HSE06 predicts that SrZnGe2O6 (R-3) has a lattice constant a of 5.042 Å, a lattice constant c of 18.00 Å, a density of 4.958 g/cm³ and a mean distance to the nearest neighbour of 1.957 Å.

When HgS (F-43m) is measured, a = 5.85 Å (zincblende, 300 K) and the density is 7.7 g/cm³ (zincblende, 300 K). r²SCAN predicts that β-HgS has a lattice constant a of 5.938 Å, a density of 7.380 g/cm³, a mean distance to the nearest neighbour of 2.571 Å, a shortest distance from S to its first shell of neighbours of 2.571 Å and a longest distance from S to its first shell of neighbours of 2.571 Å.

In experiments on C6H4S4 (P21/c), a = 7.352, b = 4.018, c = 13.901 Å (single crystal, 290 K, single-crystal X-ray diffraction, on the paper's own axes). r2SCAN+D3(BJ) gives α-tetrathiafulvalene (C6H4S4) (P21/c, no. 14) a lattice constant a of 7.258 Å, a lattice constant b of 3.895 Å, a lattice constant c of 13.66 Å, a density of 1.789 g/cm³, a mean distance to the nearest neighbour of 1.307 Å and a β of the conventional cell of 100.8 °.

HSE06 predicts that Pb2Zn3S5 (R3m, no. 160) (at 3 GPa) has a lattice constant a of 3.850 Å, a lattice constant c of 55.42 Å, a density of 5.398 g/cm³, a mean distance to the nearest neighbour of 2.409 Å, a shortest distance from Zn to its first shell of neighbours of 2.302 Å and a longest distance from Zn to its first shell of neighbours of 2.425 Å.

r²SCAN predicts that TaCrW2C3 (R3m, no. 160) (at 9 GPa) has a lattice constant a of 3.017 Å, a lattice constant c of 28.42 Å, a density of 14.15 g/cm³, a mean distance to the nearest neighbour of 2.075 Å, a shortest distance from C to its first shell of neighbours of 1.914 Å and a longest distance from C to its first shell of neighbours of 2.256 Å.

In the lab, NbSn2 (Fddd) shows a = 5.626, b = 9.874, c = 19.116 Å (diffraction, on the paper's own axes). In the lab, unstrained NbSn2 (Fddd) shows a density of 8.08 g/cm³. r²SCAN gives NbSn2 (Fddd, no. 70) (+1.6% biaxial strain in the (001) plane) a lattice constant a of 5.780 Å, a lattice constant b of 10.05 Å, a lattice constant c of 19.00 Å, a density of 7.953 g/cm³, a mean distance to the nearest neighbour of 2.907 Å and a shortest distance from Sn to its first shell of neighbours of 2.865 Å.

r²SCAN gives TiMoMn4 (F-43m, no. 216) a lattice constant a of 6.651 Å, a density of 8.210 g/cm³ and a mean distance to the nearest neighbour of 2.471 Å.

r²SCAN predicts that MgHfPtZn (P42/mmc) (+2.4% biaxial strain in the (001) plane) has a lattice constant a of 4.663 Å, a lattice constant c of 6.322 Å, a density of 11.19 g/cm³, a mean distance to the nearest neighbour of 2.817 Å, a shortest distance from Zn to its first shell of neighbours of 2.817 Å and a longest distance from Zn to its first shell of neighbours of 2.817 Å.

r²SCAN gives Ti3Te4 (C2/m, no. 12) (at 4.5 GPa) a lattice constant a of 14.07 Å, a lattice constant b of 3.749 Å, a lattice constant c of 6.937 Å, a density of 6.795 g/cm³ and a mean distance to the nearest neighbour of 2.723 Å.

rVV10 gives C12H20CoN2O12 (C2/m, no. 12) (at 1 GPa) a lattice constant a of 11.74 Å, a lattice constant b of 9.441 Å, a lattice constant c of 7.453 Å, a density of 1.782 g/cm³, a mean distance to the nearest neighbour of 1.128 Å and a shortest distance from C to its first shell of neighbours of 1.085 Å.

r²SCAN gives TiTaNiCu2 (P4/nmm, no. 129) (-2.4% biaxial strain in the (110) plane) a lattice constant a of 3.121 Å, a lattice constant c of 13.62 Å, a density of 10.39 g/cm³, a mean distance to the nearest neighbour of 2.483 Å, a shortest distance from Ni to its first shell of neighbours of 2.436 Å and a longest distance from Ni to its first shell of neighbours of 2.628 Å.

GGA-PBEsol predicts that V2Ru (P-3m1, no. 164) has a lattice constant a of 4.115 Å, a lattice constant c of 2.660 Å, a density of 8.643 g/cm³ and a mean distance to the nearest neighbour of 2.531 Å.

GGA-PBEsol predicts that Fe3Ir2Ni5 (P3m1, no. 156) (+3% uniaxial strain along [0001]) has a lattice constant a of 2.559 Å, a lattice constant c of 20.77 Å, a density of 11.92 g/cm³, a mean distance to the nearest neighbour of 2.507 Å, a shortest distance from Ni to its first shell of neighbours of 2.475 Å and a longest distance from Ni to its first shell of neighbours of 2.613 Å.

HSE06 gives a 2D form of TiSn3Se8 (-0.75% uniaxial strain in its plane, at right angles to a shortest lattice vector) a lattice constant a of 3.764 Å, a lattice constant b of 13.02 Å, a mean distance to the nearest neighbour of 2.645 Å, a height between the outermost atoms of 3.168 Å, a shortest distance from Ti to its first shell of neighbours of 2.590 Å and a longest distance from Ti to its first shell of neighbours of 2.590 Å.

r²SCAN predicts that InAlSb2 (P-4m2) (at 2 GPa) has a lattice constant a of 4.443 Å, a lattice constant c of 6.290 Å, a density of 5.153 g/cm³, a mean distance to the nearest neighbour of 2.692 Å and a mean distance from the Sb site to its 4 nearest neighbours of 2.723 Å.

HSE06 gives PbSbSe2I (C2/m, no. 12) (at 6 GPa) a lattice constant a of 13.81 Å, a lattice constant b of 4.021 Å, a lattice constant c of 10.26 Å, a density of 7.152 g/cm³, a mean distance to the nearest neighbour of 2.802 Å and a shortest distance from I to its first shell of neighbours of 3.100 Å.

Experiment gives CS14 (R-3m) at ambient pressure a = 10.668, c = 11.551 Å (diffraction). HSE06+D3 predicts that CS14 (R-3m) (at 1 GPa) has a lattice constant a of 10.67 Å, a lattice constant c of 11.35 Å, a density of 2.052 g/cm³, a mean distance to the nearest neighbour of 1.936 Å, a shortest distance from C to its first shell of neighbours of 1.541 Å and a longest distance from C to its first shell of neighbours of 1.541 Å.

GGA-PBEsol gives NbMnAl (P63/mmc, no. 194) (no spin) a lattice constant a of 4.328 Å, a lattice constant c of 5.268 Å, a density of 6.794 g/cm³ and a mean distance to the nearest neighbour of 2.544 Å.

HSE06 gives SrAuO2 (C2/m, no. 12) (-1.5% uniaxial strain along [010]) a lattice constant a of 7.118 Å, a lattice constant b of 9.724 Å, a lattice constant c of 3.648 Å, a density of 8.329 g/cm³, a mean distance to the nearest neighbour of 2.156 Å and a shortest distance from Sr to its first shell of neighbours of 2.580 Å.

GGA-PBEsol gives NaPuCO5 (P63/mmc, no. 194) (+1.2% biaxial strain in the (11-20) plane) a lattice constant a of 5.055 Å, a lattice constant c of 9.413 Å, a density of 5.777 g/cm³, a mean distance to the nearest neighbour of 1.675 Å, a shortest distance from Na to its first shell of neighbours of 2.849 Å and a longest distance from Na to its first shell of neighbours of 2.999 Å.

GGA-PBEsol predicts that Au4Cu3Zn (I4/mmm) (remark: doubtful) has a lattice constant a of 4.057 Å.

r²SCAN gives HfZr2N (Cmc21, no. 36) a lattice constant a of 3.232 Å, a lattice constant b of 17.01 Å, a lattice constant c of 5.199 Å, a density of 8.711 g/cm³, a mean distance to the nearest neighbour of 2.241 Å and a shortest distance from N to its first shell of neighbours of 2.191 Å.

GGA-PBEsol gives CsCrSO6 (P312, no. 149) (spins parallel) a lattice constant a of 4.736 Å, a lattice constant c of 6.647 Å, a density of 4.025 g/cm³ and a mean distance to the nearest neighbour of 1.840 Å.

GGA-PBEsol predicts that D019 Fe3Ga (P63/mmc, no. 194) (spins parallel) has a lattice constant a of 5.094 Å, a lattice constant c of 4.113 Å, a density of 8.526 g/cm³ and a mean distance to the nearest neighbour of 2.469 Å.

r²SCAN gives Ti7W5 (Cmmm, no. 65) (+1.5% biaxial strain in the (001) plane) a lattice constant a of 6.533 Å, a lattice constant b of 19.42 Å, a lattice constant c of 3.152 Å, a density of 10.41 g/cm³, a mean distance to the nearest neighbour of 2.728 Å and a shortest distance from Ti to its first shell of neighbours of 2.686 Å.

r2SCAN+D3(BJ) gives ordered Ga0.875Al0.125Te0.25Se0.75 (P3m1, no. 156) (+1% uniaxial strain along [1-100]) a lattice constant a of 3.863 Å, a lattice constant c of 32.47 Å, a density of 4.954 g/cm³, a mean distance to the nearest neighbour of 2.475 Å, a shortest distance from Te to its first shell of neighbours of 2.603 Å and a longest distance from Te to its first shell of neighbours of 2.608 Å.

Experiment gives TlPbI3 (Cmcm) a = 4.622, b = 14.871, c = 11.814 Å (295 K, powder X-ray diffraction, on the paper's own axes) and a density of 6.6 g/cm³ (measured density). r²SCAN gives TlPbI3 (Cmcm, no. 63) a lattice constant a of 4.662 Å, a lattice constant b of 15.23 Å, a lattice constant c of 11.90 Å, a density of 6.227 g/cm³, a mean distance to the nearest neighbour of 3.285 Å and a shortest distance from Pb to its first shell of neighbours of 3.223 Å.

r²SCAN gives In3Ag2Co2Sb3 (P3m1) (at 8 GPa) a lattice constant a of 4.107 Å, a lattice constant c of 13.39 Å, a density of 8.860 g/cm³, a mean distance to the nearest neighbour of 2.605 Å, a shortest distance from Ag to its first shell of neighbours of 2.602 Å and a longest distance from Ag to its first shell of neighbours of 3.158 Å.

HSE06+D3 gives C7H8N4S (P21, no. 4) a lattice constant a of 4.366 Å, a lattice constant b of 5.366 Å, a lattice constant c of 17.30 Å, a density of 1.479 g/cm³, a mean distance to the nearest neighbour of 1.188 Å and a β of the conventional cell of 93.14 °.

r²SCAN gives ordered GaP0.75As0.25 (R3m, no. 160) a lattice constant a of 3.892 Å, a lattice constant c of 38.15 Å, a density of 4.447 g/cm³ and a mean distance to the nearest neighbour of 2.369 Å.

GGA-PBEsol predicts that Au2In3Sb2 (Fmm2, no. 42) (at 6 GPa) has a lattice constant a of 4.582 Å, a lattice constant b of 4.574 Å, a lattice constant c of 28.24 Å, a density of 11.02 g/cm³, a mean distance to the nearest neighbour of 2.950 Å and a shortest distance from Au to its first shell of neighbours of 2.889 Å.

r²SCAN predicts that La8Sb2Te4SeS (C2/m) has a lattice constant a of 15.59 Å, a lattice constant b of 9.010 Å, a lattice constant c of 9.084 Å, a density of 6.269 g/cm³, a mean distance to the nearest neighbour of 3.121 Å and a β of the conventional cell of 124.8 °.